Calculated properties

Within Meep, on r2SCAN, Ga₂Rh₂Sr (#70) is found to have a wire grid polariser extinction ratio (ER) at 365 nm of 20.6 dB and a transmittance of the wire-grid polarizer at 365 nm of 64 %.
O₅STi (#15) was studied in r2SCAN, where its cell volume per atom equals 12.0 Å^3/atom. Measurements on O5STi (Pnma) find a volume of 12.95 Å³/atom (298 K, diffraction).
Cu₂NiO₄ (#15) was studied in r2SCAN+U (remark: without scattering by spins), where its κph,a (300 K, r2SCAN+U BTE) equals 7.48 W/m·K, its lattice thermal conductivity along the b axis at 300 K (BTE, r2SCAN+U) equals 8.43 W/m·K, its phonon thermal conductivity in the c direction at 300 K from the BTE with r2SCAN+U force constants equals 7.47 W/m·K, its lattice thermal conductivity along the most conductive direction at 300 K (BTE, r2SCAN+U) equals 9.09 W/m·K and its average lattice thermal conductivity of the isotopically pure crystal at 300 K (BTE, r2SCAN+U) equals 8.29 W/m·K.
Within r2SCAN+rVV10 with the gap of HSE06, with independent particles, In₃S₆Sc (#146) is found to have a maximum principal index of refraction at λ = 1550 nm of 2.75.
Ag3CuIn4Te8 (P-4) was studied in phonons at Γ and the response to a field (r2SCAN+rVV10), where its AMSET input static dielectric constant ε0 equals 12.8 and its effective POP energy equals 20 meV.
Within r2SCAN, the (111) surface of ScGe2 (Cmcm) is found to have a surface energy γ of 0.95 J/m2.
Mn3CrSe6 (R-3) was studied in Boltzmann equation in r2SCAN, where its proportion of the phonon thermal conductivity due to interband tunnelling at 300 K in r2SCAN equals 9.71 % and its average frequency-normalised phonon broadening at 300 K at the r2SCAN level equals 2.7 %.
Within r2SCAN, with a whole hole, CCl₂F₂ (#43) (element: C, hole: whole) is found to have an energy of the first inflection in the carbon K-edge XANES in the full core-hole (FCH) approximation of 292.0 eV, a full-core-hole first-peak position in C 1s XAS of 292.4 eV, an absorption cross-section at the first C K-edge peak with a full core hole of 9.821 Mb and a position of the carbon K-edge absorption maximum in the full core-hole (FCH) approximation of 294.2 eV.
CaGe3Se4 (Pm) was studied in HSEsol, where its theoretical smallest direct band-gap energy Eg,dir equals 0.82 eV and its D_calc equals 5.06 g/cm3.
Within r2SCAN+rVV10, S₄SeTe₂Y₄ (#12) is found to have a magnetic moment per atom of 0.00 μB/atom.
Within r2SCAN, Sc₄Zn (#139) is found to have a D_calc of 3.59 g/cm3, a formation energy ΔEcp relative to the most competing phases of 56 meV per atom, a cohesive energy of the solid of 3.64 eV/atom and an electronic DOS g(EF) of 0.83 per eV per atom.
Within r2SCAN, TaCuGe (Pnma) is found to have a ΔHf of -0.21 eV/atom.
Within r2SCAN+rVV10, SrNiPdBi2 (P21/m) is found to have a ΔHf of -0.49 eV/atom.
Within r2SCAN, Ga₃Rh₄Tb₂ (#64) is found to have an unscreened plasma frequency ωp from the r²SCAN functional of 2.62 eV, a r2SCAN resistivity of a square wire of width 8 nm at 300 K of 49.4 micro-ohm cm, a phonon contribution to the resistivity at 77 K (Ziman formula, r2SCAN meta-GGA) of 9.99 micro-ohm cm, a Drude relaxation time at 300 K (r2SCAN) of 13.7 fs, a r2SCAN relative temperature coefficient of the electron-phonon resistivity, d(ln ρ)/dT, at 300 K of 0.350 % per K and an electrical resistivity anisotropy ratio (max/min) of 3.06.
Br₄CrLi (#13) was studied in r2SCAN+rVV10, where its D_calc equals 4.22 g/cm3, its formation energy ΔEcp relative to the most competing phases equals 9 meV per atom and its cohesive energy of the solid equals 3.16 eV/atom.
Within r2SCAN, Co₆GaMn₅ (#65) is found to have a theoretical band gap Eg of 0.00 eV.
AgAlHg₂Te₄ (#121) was studied in r2SCAN, where its cell volume per atom equals 33.0 Å^3/atom.
Ag₄Cd₃Li₄ (#166) (no spin) was studied in r2SCAN, where its cell volume per atom equals 17.1 Å^3/atom.
K₂MnNaO₄ (#70) was studied in r2SCAN+U, where its theoretical smallest direct band-gap energy Eg,dir equals 2.43 eV.
monoclinic CoSb2 (P21/c) was studied in r2SCAN+rVV10, where its bulk elastic modulus equals 112 GPa.
Within r2SCAN with the gap of HSE06, with independent particles, chalcopyrite AlCuSe₂ is found to have a maximum principal index of refraction at λ = 1550 nm of 2.55.
Within r2SCAN, a (110)-oriented Ba₈La surface (#139) is found to have a surface energy γ of 0.28 J/m2.
Within r2SCAN+rVV10, harmonic, AgCuGa2Te2S2 (C2) is found to have a lowest Γ-point optical phonon frequency (r2SCAN, negative if imaginary) of 29 1/cm, a highest Γ-point phonon frequency without LO-TO splitting (r2SCAN) of 322 1/cm, a lowest r2SCAN vibrational frequency among modes that double the unit cell (negative for an imaginary mode) of 30 1/cm, a r2SCAN imaginary soft-mode frequency (most negative value, 0 if none) of 0 1/cm, a highest lattice vibrational frequency from the r2SCAN meta-GGA of 338 1/cm and a ⟨ωph⟩ (r2SCAN) of 159 1/cm.
Within r2SCAN with spin-orbit coupling, BiCuPtS₃ (#19) is found to have a r²SCAN spin-splitting energy ΔE at the CBM of 280 meV, a coefficient of the k-linear term in the conduction-band-edge spin splitting calculated with r2SCAN of 1.70 eV Å, a r2SCAN Rashba fraction of the CBM spin texture of 0.00 %, a r²SCAN single-axis weight of the spin polarisation at the bottom of the conduction band of 98 %, a r2SCAN overall share of conduction-band-edge spins along a single axis of 95 % and a valley splitting at the valence band maximum (r2SCAN) of 0.000 meV.